DFT results

Sr$_{2}$Sb [I4/mmm, tetragonal] | r2SCAN+rVV10 | mean atomic volume: 37.1 Å³/atom; vs experiment: volume = 36.29 Å³/atom (diffraction)
Cs3Ag(PO4)2 [C2/m] | DFT-r2SCAN | mean atomic volume: 19.8 Å³/atom
Sr$_{2}$AlRhO$_{6}$ [Fm-3m, cubic] | DFT-r2SCAN | mean atomic volume: 11.4 Å³/atom
MgTi$_{3}$O$_{6}$ [R-3, rhombohedral] | r2SCAN+U | mean atomic volume: 10.9 Å³/atom
Rh$_{2}$FeGa [P4/mmm, tetragonal] | DFT-r2SCAN | mean atomic volume: 13.4 Å³/atom
Sc$_{2}$MnGe$_{2}$ [C2/m, monoclinic] | DFT-r2SCAN | mean atomic volume: 18.1 Å³/atom
Rb$_{2}$TlCu$_{2}$Cl$_{6}$ [P-1, triclinic] | r2SCAN+U+rVV10 | mean atomic volume: 27.8 Å³/atom
MgPd$_{2}$Cu [P4/mmm, tetragonal] | DFT-r2SCAN | mean atomic volume: 14.2 Å³/atom